{"formula": "In2S", "sg": "P31m", "case": "(10-10) surface, 11.4 Å film", "xc": "PBEsol", "work function [eV]": 4.08}
{"formula": "hexagonal Sc3RhAl3Si2", "sg": "P-62m, no. 189", "xc": "r²SCAN+rVV10", "E_form [eV per atom]": -0.92}
{"formula": "rhombohedral Cd4ZnSTe4", "sg": "R3m, no. 160", "xc": "Stillinger-Weber (force field)", "lowest q = 0 optical phonon frequency ν_opt (minus sign if imaginary) [cm^-1]": 31.41}
{"formula": "orthorhombic Cd3Hg3Zn2Se8", "sg": "Cmm2, no. 35", "case": "substitutional P impurity at the Se site (P_Se) (next to 2 Cd, 1 Hg and 1 Zn), 1 in 16", "xc": "MACE-MPA-0 (machine-learned potential)", "substitutional energy [eV]": 1.11}
{"formula": "trigonal Ta3WCo8", "sg": "P3m1, no. 156", "xc": "PBEsol", "N(E) within ~0.4 eV of EF [states/eV per atom]": 1.450}
{"formula": "monoclinic Ba2Cu4Zn5", "sg": "C2/m, no. 12", "case": "(100) facet, 15.3 Å film", "xc": "r2SCAN", "N(E) within ~0.2 eV of EF [states/eV per atom]": 0.451}
{"formula": "monoclinic SrBiO2Br", "sg": "P21/m, no. 11", "case": "(010) facet, 10.6 Å film", "xc": "HSE06", "theoretical lowest direct band-gap energy E_dir [eV]": 4.202}
{"formula": "trigonal Sc6IrTe2", "sg": "P31m, no. 157", "case": "substitutional P impurity at the Te site (P_Te), 1 in 12", "xc": "HSE06", "N(E) within ~0.4 eV of EF [states/eV per atom]": 0.586}
{"formula": "Y3GeTe2", "sg": "P-3m1", "case": "neutral B interstitial, 24-atom cell", "xc": "vdW-DF3-opt2", "N(E) within ~0.4 eV of EF [states/eV per atom]": 0.378}
{"formula": "trigonal Co2In3", "sg": "P-3m1, no. 164", "case": "neutral Co monovacancy (V_Co), 30-atom cell", "xc": "HISS", "remark": "doubtful", "total spin moment ms of the cell [Bohr magnetons]": 16.7}
{"formula": "orthorhombic Ba2Au5Ag5", "sg": "Pmmm, no. 47", "case": "substitutional Cs impurity at the Ba site (Cs_Ba) (next to 12 Ag and 6 Au), 1 in 4", "xc": "r2SCAN", "N(E) within ~0.4 eV of EF [states/eV per atom]": 0.347}
{"formula": "hexagonal FeCo6P4", "sg": "P-6m2, no. 187", "xc": "r2SCAN", "remark": "not the ground state", "a-axis length [Å]": 6.490, "c [Å]": 3.282}
{"formula": "gamma-gallium monoselenide", "sg": "R3m, no. 160", "case": "substitutional Zn impurity at the Se site (Zn_Se) (site 2 of 2), 1 in 14", "expt.": "undoped GaSe (R3m): band gap 2.0 eV", "xc": "HSE06+D3(BJ)", "remark": "doubtful", "theoretical largest Eg near the Fermi energy [eV]": 0.770}
{"formula": "tetragonal FePt3", "sg": "P4/mmm, no. 123", "xc": "PBEsol+DMFT", "largest screened d-shell local moment in the paramagnetic phase [Bohr magnetons]": 2.914, "largest unscreened (instantaneous) d-shell local moment [Bohr magnetons]": 3.052}
{"formula": "wolframite-type indium orthoniobate", "case": "substitutional Cd impurity at the In site (Cd_In), 1 in 4", "xc": "LDA", "total spin moment ms of the cell [Bohr magnetons]": 0.989, "highest spin moment of any atom [Bohr magnetons]": 0.115}
{"formula": "orthorhombic MgLaNO", "sg": "Pca21, no. 29", "case": "(100) facet, 8.5 Å film", "xc": "r2SCAN", "E_vac − E_CBM [eV]": 1.49}
{"formula": "rhombohedral HfTaCN", "sg": "R-3m, no. 166", "case": "(11-20) facet, 7.9 Å film", "xc": "r2SCAN", "N(E) within ~0.2 eV of EF [states/eV per atom]": 0.505}
{"formula": "cubic ZrIrPdAl", "sg": "F-43m, no. 216", "case": "neutral Zr-on-Pd antisite (Zr_Pd), 32-atom cell, from the pure elements", "xc": "PBEsol", "E_f [eV]": 1.12}
{"formula": "tetragonal NiAu4", "sg": "I4/m, no. 87", "xc": "r2SCAN", "E_form [eV per atom]": 0.07}
{"formula": "orthorhombic LiCaBi", "sg": "Pnma, no. 62", "case": "(001) facet, 12.6 Å film", "xc": "PBEsol", "theoretical VBM–CBM gap [eV]": 0.60}
{"formula": "WSTe", "case": "neutral W-on-Te antisite (W_Te) in a sheet, 48-atom cell", "xc": "LDA", "remark": "doubtful", "E_vac − E_CBM [eV]": 5.13}
{"formula": "orthorhombic Rh2Sb", "sg": "Pnma, no. 62", "case": "(100) facet, 11.4 Å film", "xc": "PET-OMat-S (machine-learned potential)", "γ_surf [J m-2]": 1.07}
{"formula": "chalcopyrite BeGeN2", "case": "(110) facet, 8.9 Å film", "xc": "PET-OMAD-S (machine-learned potential)", "γ_surf [J m-2]": 2.21}
{"formula": "trigonal Ta2NbWC2", "sg": "P3m1, no. 156", "case": "neutral Ta monovacancy (V_Ta) (site 1 of 2), 24-atom cell", "xc": "HSE06", "N(E) within ~0.4 eV of EF [states/eV per atom]": 0.277}